Calculated properties

- trigonal ordered TaS₀.₅Se₁.₅ (space group P3m1), Br on the Se site (BrSe) (site 3 of 3), 1 in 12: BLYP density of states within about 0.4 eV of the Fermi level 0.556 states/eV per atom
- Sr2CrO4Cl (space group Pbcm), neutral O vacancy (site 2 of 2), 32-atom cell: r²SCAN+rVV10 net spin moment of the cell 6 μB, largest spin moment on one atom 1.865 μB
- hexagonal Al₂CO(112̄0) (space group P6̄m2), 5.2 Å film: MACE-MPA-0 (machine-learned potential) surface energy 1.31 J/m²
- Ge2SiN4 (space group Cc), neutral Si vacancy, 28-atom cell: DFT (PBEsol) net spin moment of the cell 4.001 μB, largest spin moment on one atom 0.476 μB
- Ruddlesden-Popper Sr₂MnO₄, neutral O self-interstitial (Oᵢ), 28-atom cell: TPSS net spin moment of the cell 0.001 μB, largest spin moment on one atom 2.519 μB
- monoclinic CoAuC₂Se₂(010) (space group Pc), 11.3 Å film: r²SCAN+rVV10 computed band gap 0.00 eV
- monoclinic ordered Mg₀.₅Zn₀.₅O (space group Cm), Mn on the Mg site (MnMg) (site 1 of 2), 1 in 9: HSE06 hybrid DFT computed widest gap near the Fermi level 2.546 eV, computed gap between filled and empty levels 2.546 eV, net spin moment of the cell 5 μB, largest spin moment on one atom 4.499 μB [expt.: Mg0.5Zn0.5O (alloy): band gap 4.5 eV (film, metastable solid solution)]
- 2H-WS₂ (space group P6₃/mmc), 2D sheet, 3 layers: DFT-LDA ionization potential 5.45 eV [expt.: WS2 (R3m): ionisation energy 5.74 eV (film, 1 layer)]